* BaSr4N2O2 (C2/m): HSE06 volume per atom 21.7 Å^3/atom
* HRhS2 (#31): HSE06+D3 volume per atom 15.8 Å^3/atom
* Na2YAgI6 (R3): r2SCAN volume per atom 39.3 Å^3/atom
* SnGe4Se4Te (#160): LDA volume per atom 23.2 Å^3/atom
* PbHgSe2 (#156): optB88-vdW volume per atom 34.2 Å^3/atom
* La2VNiO6 (#148): r2SCAN (remark: not the ground state) volume per atom 11.8 Å^3/atom
* PdZn5 (#10): PET-OMAD-S (machine-learned potential) volume per atom 13.7 Å^3/atom
* Ir2CuAl (#225): HSEsol volume per atom 12.9 Å^3/atom
* MgYNO (#26): LDA volume per atom 13.8 Å^3/atom
* Fr4AuBr3 (#65): PET-MAD-S 1.6 (machine-learned potential) volume per atom 49.3 Å^3/atom
* La3AuGa2 (#123): r2SCAN volume per atom 26.9 Å^3/atom
* PbSnO3 (R3m): r2SCAN+rVV10 volume per atom 13.7 Å^3/atom; vs experimental value: PbSnO3 (Fd-3m): volume = 15.39 Å³/atom (diffraction)
* indium monosulfide (#160): rVV10 volume per atom 27.2 Å^3/atom; vs experimental value: InS (Pnnm): volume = 23.29 Å³/atom (diffraction)
* Sr2AlGa3S4Se4 (#6): PET-OMat-S (machine-learned potential) volume per atom 26.2 Å^3/atom
* In2Ga2S3Te (#156): r2SCAN+D3(BJ) volume per atom 26.2 Å^3/atom
* TiTaNb2 (#216): PET-OMat-S (machine-learned potential) volume per atom 18.0 Å^3/atom